First-principles data

## luberoite (Pt5Se4)
r²SCAN results
formation energy: -0.38 eV per atom
experiment: formation enthalpy = -265.4 kJ/mol, or -0.3056 eV/atom (298 K)

## CeNiC2 (Amm2)
vdW-DF-cx results
formation energy: -0.28 eV per atom

## InSb2Se4Br (C2/m)
rev-vdW-DF2 results
formation energy: -0.42 eV per atom

## Au2Ti (I4/mmm)
HSEsol results
formation energy: -0.48 eV per atom

## GaCd2AgS4 (Pmn21)
r2SCAN+D3 results
formation energy: -0.71 eV per atom

## InTe-II
HSE06+D3 results
formation energy: -0.35 eV per atom
experiment: InTe (I4/mcm): formation enthalpy = -17.2 kcal/mol (298 K)

## Ru2USi2 (I4/mmm)
PBE+D3 results
formation energy: -0.67 eV per atom

## GdVO4 (I41/amd)
r²SCAN results
formation energy: -3.26 eV per atom

## α-BeH2 (Ibam)
B3LYP results
formation energy: -0.21 eV per atom
experiment: BeH2 (phase not stated): formation enthalpy = -4.55 kcal/mol, or -0.0658 eV/atom (298 K)

## NiSO4 (Cmcm)
vdW-DF2 results
formation energy: -1.18 eV per atom
experiment: formation enthalpy = -891 kJ/mol

## LaOBr (P4/nmm)
BLYP results
remark: it relaxed far from the starting structure
formation energy: -3.10 eV per atom

## tetragonal BaC2 (I4/mmm)
rVV10 results
formation energy: -0.04 eV per atom
experiment: formation enthalpy = -74.9 kJ/mol (298.15 K)

## D022 TaAl3 (I4/mmm)
SCAN results
formation energy: -0.35 eV per atom
experiment: formation enthalpy = -95.3 kJ/mol, or -0.247 eV/atom (298 K, Knudsen effusion mass spectrometry)

## Cd4P2I3 (Pbca)
r²SCAN results
formation energy: -0.46 eV per atom

## ferroelectric LiNbO3 (R3c)
r2SCAN+D4 results
formation energy: -2.84 eV per atom
experiment: formation enthalpy = -1342 kJ/mol, or -2.782 eV/atom (rhombohedral, powder, 298 K, oxide melt solution calorimetry with thermochemical cycle)

## ferruccite (NaBF4)
vdW-DF3-opt2 results
formation energy: -3.05 eV per atom
experiment: formation enthalpy = -1844.7 kJ/mol (298 K)

## cotunnite (PbCl2) (Pnma)
MS2 results
formation energy: -1.19 eV per atom
experiment: formation enthalpy = -359.1 kJ/mol (C23, 298 K)

## KAl3S2O14H6 (R-3m)
vdW-DF-cx results
formation energy: -1.91 eV per atom
experiment: formation enthalpy = -5169.8 kJ/mol (alunite, 298 K, synthetic, almost stoichiometric)

## Cs2CO3 (P21/c)
vdW-DF3-opt2 results
formation energy: -1.89 eV per atom
experiment: formation enthalpy = -1139.7 kJ/mol (298 K)

## InNaSe2 (R-3m)
AM05 results
formation energy: -0.79 eV per atom

## demicheleite-(Br) (BiSBr)
BLYP results
remark: it relaxed far from the starting structure
formation energy: -0.54 eV per atom
experiment: formation enthalpy = -168.2 kJ/mol, or -0.5811 eV/atom (powder, 298 K, decomposition pressure measurements)

## Hf2Au (I4/mmm)
PBE0 results
formation energy: -0.45 eV per atom

## D03 GaFe3 (Fm-3m)
r2SCAN0 results
formation energy: -0.08 eV per atom

## spinel-type K2ZnC4N4
optB88-vdW results
formation energy: -0.23 eV per atom
experiment: formation enthalpy = -100 kJ/mol, or -0.09422 eV/atom (298 K)

## hexagonal TaSi2
BEEF-vdW, with its ensemble's spread results
formation energy: -0.45 eV per atom
experiment: formation enthalpy = -28.5 kcal/mol (hexagonal, 298 K)

## scheelite-type MoPbO4
r2SCAN+D3 results
remark: D3 may have made this false
formation energy: -1.99 eV per atom
experiment: formation enthalpy = -1051.9 kJ/mol (wulfenite, 298.15 K)

## RbSb (P212121)
HSE06 results
formation energy: -0.49 eV per atom
experiment: formation enthalpy = -100 kJ/mol (298.15 K, National Bureau of Standards selected value)

## 1T-NiTe2 (P-3m1)
optB86b-vdW results
formation energy: -0.23 eV per atom
experiment: formation enthalpy = -21 kcal/mol, or -0.304 eV/atom (298 K)

## TlAsSe2 (P21/c)
BEEF-vdW results
remark: it relaxed far from the starting structure
formation energy: -0.27 eV per atom

## Tl2TeI6 (P21/c)
OFR2 results
formation energy: -0.40 eV per atom

## PbMg2 (Fm-3m)
RPBE results
formation energy: -0.05 eV per atom
experiment: formation enthalpy = -12.6 kcal/mol

## Tl6SeI4 (P4/mnc)
r2SCAN+rVV10 results
formation energy: -0.66 eV per atom
experiment: formation enthalpy = -609.7 kJ/mol (298 K, EMF)